Computed values

formula & symmetry & system & theory & remark & result & expt. \\
\hline
(10$\bar{1}$0)-oriented MgYAl surface & P$\bar{6}$2m, no. 189 & 19.0-Å-thick slab & r2SCAN meta-GGA & - & average nearest-neighbor distance 2.944 Å; distance between the top and bottom atomic planes of the slab 17.89 Å; shortest interatomic distance 2.832 Å & - \\
TaMoAs$_2$ & P$\bar{3}$m1, no. 164 & - & HSE06 hybrid DFT & - & near-Fermi-level density of states (DOS, window half-width ≈ 0.2 eV) 0.355 states/eV per atom; Fermi velocity averaged over the Fermi surface 5.367 10⁵ m/s & - \\
(11$\bar{2}$0)-oriented InSbTe$_2$ surface & R3m, no. 160 & 4.3-Å-thick slab & r2SCAN meta-GGA & - & E$_{vac}$ − E$_{VBM}$ 4.90 eV & - \\
(001)-oriented Pd$_2$B surface & Pnnm, no. 58 & 7.8-Å-thick slab & DFT-LDA & - & work function φ 5.33 eV & - \\
BaSrCdHg3 & R3m & - & r2SCAN meta-GGA & - & heat of formation -0.41 eV/atom & - \\
L12 TiPd$_3$ & Pm$\bar{3}$m, no. 221 & Fe$_{Ti}$ defect, substitution level 1/8 & r2SCAN meta-GGA & - & unit-cell parameter a 3.889 Å; mean dopant–neighbour distance over the 12 closest atoms 2.755 Å; relative change in volume per atom -0.307 % & - \\
Ba$_8$Sr$_2$Ca & P$\bar{1}$, no. 2 & neutral Vac$_{Ba}$ defect (next to 7 Ba and 1 Sr), 33 atoms per supercell & HSE06 hybrid DFT & - & near-Fermi-level density of states (DOS, window half-width ≈ 0.4 eV) 1.300 states/eV per atom & - \\
BaPt$_2$GeBi & P2$_1$/m, no. 11 & - & DFT (PBEsol) & - & volume per atom 22.9 Å3/atom & - \\
(11$\bar{2}$0)-oriented RaCd$_2$As$_2$ surface & P$\bar{3}$m1, no. 164 & 6.8-Å-thick slab & TM & - & electron affinity (EA) 3.42 eV & - \\
Cu2Ni3Ge2 & R-3m & neutral C interstitial, 28-atom cell, from the pure elements & HSE06 hybrid DFT & doubtful: it includes the strain energy of another functional's geometry & ΔE$_f$ 3.46 eV & - \\
(11$\bar{2}$0)-oriented ordered In$_{0.5}$Al$_{0.5}$As surface & P3m1, no. 156 & 4.1-Å-thick slab & HSE06 hybrid DFT & - & average nearest-neighbor distance 2.449 Å; distance between the top and bottom atomic planes of the slab 2.753 Å; shortest interatomic distance 2.401 Å & - \\
(11$\bar{2}$0)-oriented CuSnSb surface & P3m1, no. 156 & 8.1-Å-thick slab & HSE06 hybrid DFT & - & near-Fermi-level density of states (DOS, window half-width ≈ 0.2 eV) 0.482 states/eV per atom & - \\
CePd₂Al₂ & Cmme & Ag dopant on a Pd site (Ag_{Pd}) (4-fold site), 1 in 12 & r2SCAN meta-GGA & - & near-Fermi-level density of states (DOS, window half-width ≈ 0.4 eV) 0.900 states/eV per atom; degree of spin polarisation around E$_F$ 22.28 %; net spin magnetisation per cell 6.483 μB; largest atomic spin magnetic moment 0.903 μB & - \\
Ca$_3$Ag$_3$Ga & P$\bar{1}$, no. 2 & - & HSE06 hybrid DFT & - & near-Fermi-level density of states (DOS, window half-width ≈ 0.4 eV) 0.479 states/eV per atom & - \\
Ir$_3$Co$_5$ & I4/mmm, no. 139 & Al$_{Co}$ defect (next to 8 Co and 4 Ir), substitution level 1/20 & r²SCAN+rVV10 & - & near-Fermi-level density of states (DOS, window half-width ≈ 0.4 eV) 1.010 states/eV per atom; degree of spin polarisation around E$_F$ -37.85 %; net spin magnetisation per cell 46.27 μB; largest atomic spin magnetic moment 2.131 μB & - \\
(110)-oriented YInBi$_2$ surface & P4/mmm, no. 123 & 5.9-Å-thick slab & r2SCAN meta-GGA & - & near-Fermi-level density of states (DOS, window half-width ≈ 0.2 eV) 0.495 states/eV per atom & - \\
Ba3Cu3Si2 & R-3m & neutral Si vacancy, 32-atom cell & r2SCAN meta-GGA & - & near-Fermi-level density of states (DOS, window half-width ≈ 0.4 eV) 0.488 states/eV per atom & - \\
Ga$_7$AlP$_7$As & Cm, no. 8 & Sb$_{P}$ defect (site 1 of 7), substitution level 1/14 & DFT-LDA & - & calculated maximum gap around the Fermi energy 0.935 eV; calculated energy separation between the highest filled and lowest empty states 0.935 eV & - \\
(010)-oriented AlNbO$_4$ surface & P2$_1$2$_1$2, no. 18 & 7.4-Å-thick slab & HSEsol & - & E$_{vac}$ − E$_{VBM}$ 7.55 eV & - \\
PtNiCu2 & I4/mmm & Rh substituting for Ni, 1 in 8 & r²SCAN+rVV10 & doubtful: the cells may be in different spin or electronic states, so their differences needn't come from the stated change & ΔE$_{sub}$ 0.29 eV & - \\
(010)-oriented Li$_2$Ba$_2$ZrS$_5$ surface & C2/m, no. 12 & 4.0-Å-thick slab & HISS+SOC & - & electron affinity (EA) 2.44 eV & - \\
La3Au2As4 & C2/m & - & MACE-MPA-0 (machine-learned potential) & - & heat of formation -1.04 eV/atom & - \\
(100)-oriented ScPt$_2$Si$_2$ surface & P4/nmm, no. 129 & 11.6-Å-thick slab & DFT (PBEsol) & - & work function φ 4.47 eV & - \\
KNiCl$_3$ & C2/m, no. 12 & - & SevenNet-0 (machine-learned potential) & doubtful: it relaxed to a cell whose proportions differ from the given one's by over 8% & volume per atom 29.0 Å3/atom & KNiCl3 (P63cm): volume 23.80 Å³/atom (diffraction) \\
Hf$_2$Ti$_2$GeSi$_7$ & C2, no. 5 & Al$_{Ge}$ defect, substitution level 1/4 & rev-vdW-DF2 & - & near-Fermi-level density of states (DOS, window half-width ≈ 0.4 eV) 0.358 states/eV per atom & - \\
(11$\bar{2}$0)-oriented Cd$_3$Zn$_2$SeTe$_4$ surface & R3m, no. 160 & 8.8-Å-thick slab & SCAN+rVV10 & doubtful: it includes the strain energy of another functional's geometry & specific surface energy 0.35 J/m^2 & - \\
FeGa$_2$Al$_6$ & - & film, in (10$\bar{1}$0) orientation,, thickness t ≈ 12 Å (ordered-cell indices), Zr substitution at the outermost Al sites & r2SCAN meta-GGA & - & near-Fermi-level density of states (DOS, window half-width ≈ 0.2 eV) 0.425 states/eV per atom; degree of spin polarisation around E$_F$ -15.33 %; largest atomic spin magnetic moment 1.428 μB & - \\
TiCo2Al2 & I4mm & (100) surface, 11.2 Å film & r2SCAN meta-GGA & - & specific surface energy 2.27 J/m^2 & - \\
Ge$_2$Si & Pmm2, no. 25 & - & HSE06 hybrid DFT & - & calculated maximum gap around the Fermi energy 0.882 eV; calculated energy separation between the highest filled and lowest empty states 0.882 eV & - \\
Ca$_2$TiPb$_3$O$_{10}$ & P$\bar{1}$, no. 2 & - & M08-HX & - & calculated VBM–CBM gap 4.84 eV & - \\
YAlGeO$_5$ & Pbam, no. 55 & N$_{O}$ defect (next to 2 Ge), substitution level 1/20 & N12 & doubtful: it includes the strain energy of another functional's geometry & ΔE$_{sub}$ 5.37 eV & - \\
CsInBr$_3$ & P$\bar{1}$, no. 2 & - & DFT-LDA & - & CBM effective mass 0.91 m_0 & - \\